Computed values

FeNi$_3$ (P4/mmm, #123)
functional: DFT-PBEsol
remark: not the ground state
D(E) averaged from about 0.4 eV below to about 0.4 eV above E$_F$: 1.329 states/eV per atom
spin polarisation near the Fermi level: -6.48 %
maximum site-projected spin moment: 2.850 Bohr magnetons
magnetocrystalline anisotropy energy (positive for an easy axis): -0.005 meV/atom
magnetocrystalline anisotropy energy per unit volume (positive values favor an easy axis): -0.078 MJ/m³
orbital moment of the most magnetic element: 0.062 Bohr magnetons
measured: FeNi3 (Pm-3m): ordered moment = 2.75 μB (for Fe, neutron diffraction); FeNi3 (Pm-3m): magnetic anisotropy constant = -0.0025 MJ/m³ (K1, slowly cooled, atomically ordered)

Hf$_3$NbO$_8$ (Cmmm, #65), +1% uniaxial deformation along [001]
functional: DFT-HSE06
remark: doubtful: a missing or small moment may come from starting with too little spin, or none
D(E) averaged from about 0.4 eV below to about 0.4 eV above E$_F$: 0.257 states/eV per atom

ordered Cu$_2$Si$_{0.5}$Ge$_{0.5}$Te$_3$ (Cm, #8), biaxial ε$_∥$ = -1.6%, (100) plane
functional: DFT-HSE06
D(E) averaged from about 0.4 eV below to about 0.4 eV above E$_F$: 0.093 states/eV per atom
energy difference ΔE with respect to the unstrained lattice: 4.842 meV/atom
⟨σ$_∥$⟩ (tension positive): -1.851 GPa

Sc$_7$Ni$_2$Te$_2$ (Imm2, #44), +3% uniaxial deformation along [100]
functional: DFT-r2SCAN
D(E) averaged from about 0.4 eV below to about 0.4 eV above E$_F$: 0.871 states/eV per atom
energy difference ΔE with respect to the unstrained lattice: 5.626 meV/atom
stress along the uniaxial loading direction (positive for tension): 2.611 GPa